First-principles data

| formula | space group | theory | calculated band gap [eV] | lab value |
|---|---|---|---|---|
| Ta2CrB2 | P4/mbm | DFT (r2SCAN) | 0.00 | - |
| MgHfCl6 | P-31c | r²SCAN+U+rVV10 | 4.52 | - |
| Ag3Pd4 | Immm, orthorhombic | revTPSS | 0.00 | - |
| Ta2O9Te2 | P2_1/c, monoclinic | hybrid DFT (HSE06) | 4.76 | - |
| Cu4GeO4 | P4_2/n, tetragonal | DFT (r2SCAN) | 0.69 | - |
| InZn2AgTe4 | I-42m, tetragonal | DD-r²SCANH with spin-orbit coupling | 1.36 | - |
| Hg3K2Ge2Se8 | Aea2, orthorhombic | DD-r²SCANH with spin-orbit coupling | 2.19 | - |
| Sn3CuBa2 | Fmmm, orthorhombic | DFT (r2SCAN) | 0.00 | - |
| chalcopyrite copper gallium telluride | - | DD-r²SCANH with spin-orbit coupling | 1.02 | band gap = 1.2 eV |
| Sr8Sb10O27 | R-3 | DFT (r2SCAN) | 0.16 | - |
| LaSiBO5 | P3_1, trigonal | r²SCANh | 6.67 | - |
| Pb2K2O3 | I2_13, cubic | DD-r²SCANH with spin-orbit coupling | 2.43 | - |